{"compound": "Ti4Cr", "space_group": "I4/m", "method": "PBEsol", "volume [A^3/atom]": 15}
{"compound": "ZnIr2Sn2", "space_group": "P-3m1", "method": "MACE-MPA-0 (machine-learned potential)", "volume [A^3/atom]": 18}
{"compound": "Ti₂Al intermetallic", "space_group": "P6₃/mmc, No. 194", "method": "r2SCAN", "volume [A^3/atom]": 16}
{"compound": "N₄O₂Ti₃Zr", "space_group": "Amm2, No. 38", "method": "LDA", "volume [A^3/atom]": 14}
{"compound": "SrZnF5", "space_group": "C2/c", "method": "HSE06", "volume [A^3/atom]": 16}
{"compound": "Co2HfSi2", "space_group": "I4/mmm", "method": "BLYP", "volume [A^3/atom]": 14}
{"compound": "Mg₄Sc₄ZnCu intermetallic", "space_group": "Cmmm, No. 65", "method": "BEEF-vdW", "volume [A^3/atom]": 21}
{"compound": "rhombohedral Bi₂Te₃", "space_group": "R-3m, No. 166", "system": "-2.4% uniaxial strain parallel to [1-100]", "method": "r2SCAN+D4", "volume [A^3/atom]": 35, "experiment": "unstrained Bi2Te3 (R-3m): volume = 33.95 Å³/atom (diffraction)"}
{"compound": "LaNi₄Ga intermetallic", "space_group": "Cmmm, No. 65", "method": "HSE12s+SOC", "volume [A^3/atom]": 15}
{"compound": "LaZnN (lanthanum zinc nitride)", "space_group": "P4₂/mmc, No. 131", "method": "BEEF-vdW", "volume [A^3/atom]": 19}
{"compound": "Ti₄MoWAl₆ intermetallic", "space_group": "C2/m, No. 12", "method": "HSE06", "volume [A^3/atom]": 16}
{"compound": "Ba₅SSeTe₃", "space_group": "Cm, No. 8", "method": "PBEsol", "volume [A^3/atom]": 38}
{"compound": "Cl₅N₂P", "space_group": "P1, No. 1", "method": "HSE06+D3(BJ)", "volume [A^3/atom]": 27}
{"compound": "α-As₂Se₃", "method": "rVV10", "volume [A^3/atom]": 27, "experiment": "volume = 25.93 Å³/atom (diffraction)"}
{"compound": "CdZn5S6", "space_group": "P-4m2", "method": "PBEsol", "volume [A^3/atom]": 20}
{"compound": "Ba₄LiAg₃P₄ (barium lithium silver phosphide)", "space_group": "Imm2, No. 44", "method": "HSE06", "volume [A^3/atom]": 26}